Task: estimate the GGA-PBEsol result for tetragonal BaSrTiSnO<sub>6</sub> [I-4].
Answer: theoretical band-gap energy 3.1 eV

Task: estimate the PW91 result for monoclinic rubidium gold iodide (RbAuI<sub>3</sub>) [C2/m].
Answer: theoretical band-gap energy 0.5 eV
When it is measured, the band gap is 1.11 eV (distorted double perovskite, monoclinic, powder absorption spectroscopy).

Task: estimate the DFT-LDA result for the (11-20) facet of hexagonal zirconium molybdenum nitride (ZrMoN<sub>2</sub>) [P-6m2] (7.3 Å thick).
Answer: theoretical band-gap energy 0.0 eV

Task: estimate the GGA-PBEsol result for the (10-10) facet of wurtzite AlN (8.1 Å thick).
Answer: theoretical band-gap energy 2.6 eV
When bulk AlN (wurtzite, P63mc) is measured, the band gap is 6.2 eV (298 K).

Q: What does GGA-PBEsol give for the (11-20) facet of trigonal magnesium zinc telluride (MgZn<sub>2</sub>Te<sub>3</sub>) [P3m1] (6.5 Å thick)?
A: The theoretical band-gap energy is 1.7 eV.

Task: estimate the HSE06@PBE result for the (11-20) facet of trigonal cesium platinum carbide (Cs<sub>2</sub>PtC<sub>2</sub>) [P-3m1] (11.2 Å thick).
Answer: theoretical band-gap energy 1.7 eV

Task: estimate the r2SCAN meta-GGA result for the (100) facet of orthorhombic scandium indium nitride (ScIn<sub>2</sub>N<sub>3</sub>) [Cmc2<sub>1</sub>] (16.0 Å thick).
Answer: theoretical band-gap energy 1.5 eV

Q: What does GGA-PBEsol give for a 2D form of monoclinic SnPtSSe<sub>3</sub> [Pm] (4-layer)?
A: The theoretical band-gap energy is 0.2 eV.

Q: What does HSE06@PBE give for chalcopyrite MgSiAs<sub>2</sub> [I-42d]?
A: The theoretical band-gap energy is 1.8 eV.
Experimentally, it has an optical gap of 1.83 eV (at an unstated temperature).

Q: What does GGA-PBEsol give for orthorhombic YCd<sub>4</sub>SbS<sub>3</sub>O [Pmmm]?
A: The theoretical band-gap energy is 0.0 eV.

Q: What does GGA-PBEsol give for FeNi2C [Cc]?
A: The theoretical band-gap energy is 0.0 eV.

Task: estimate the GGA-PBE result for orthorhombic BaSiN<sub>2</sub> [Cmce].
Answer: theoretical band-gap energy 2.8 eV
Experiment gives it a band gap of 4.1 eV (powder, diffuse reflectance).

Task: estimate the r2SCAN meta-GGA result for SiGe [Ama2].
Answer: theoretical band-gap energy 0.7 eV
In experiments on Si0.5Ge0.5 (alloy, amorphous), the optical gap is 1.45 eV (film, hydrogenated a-Si,Ge:H, about 50 at.% Ge, glow discharge, Tauc plot).

Task: estimate the HSE03 result for the (11-20) facet of trigonal calcium germanide (CaGe<sub>2</sub>) [P-3m1] (18.3 Å thick).
Answer: theoretical band-gap energy 0.0 eV

Q: What does GGA-PBE give for tetragonal Cs<sub>2</sub>MnHF<sub>5</sub> [I4mm]?
A: The theoretical band-gap energy is 2.9 eV.

Q: What does GGA-PBEsol give for orthorhombic YScAlInN<sub>4</sub> [Pmm2]?
A: The theoretical band-gap energy is 1.2 eV.